Crystal  Symmetry  Case  Theory  Theoretical bandgap energy [eV]  experiment
ZrSnS4  -  two-dimensional (2D) nanosheet  DFT (PBE)  0.2  -
monoclinic ordered Ga0.25Al0.75N  Cm  Cm ordering, 46% unlike pairs  SCAN  4.1  Ga0.25Al0.75N (alloy, wurtzite, P63mc): band gap 5.25 eV (film, 300 K, deep-UV photoluminescence)
trigonal Hf2ZrC2N  P3m1  biaxially strained by +2.4% in the (0001) plane  RPBE  0.0  -
rhombohedral SrSc2SnO6  R32  -  HSE06 hybrid DFT  2.8  -
MgZnO2  P4/nmm  -  DFT (PBE)  1.8  MgZnO2 (alloy, P63mc): band gap 4.5 eV (film)
trigonal Al3As2Sb  P3m1  -  B3LYP  2.0  -
rhombohedral yttrium orthoaluminate (YAlO3)  R32  biaxially strained by +2% in the (0001) plane  MS2  4.1  -
rhombohedral ZrMoN2  R-3m  [1-100] axis strained by +4.5%, remaining dimensions unchanged  DFT (PBE)  0.0  -
YAl3O6  R3  on the lattice of InAl3O6  PBE+D2  5.2  -
β-divanadium hydride  C2/m  biaxially strained by +3% in the (001) plane  AM05  0.0  unstrained VH0.5 (alloy): band gap 0 eV (a metal, no gap)
GeSi4C4Sn  Imm2  -  PBE+D3(BJ)  0.0  -
trigonal CdZrCSe  P3m1  -  r²SCAN+SOC  1.0  -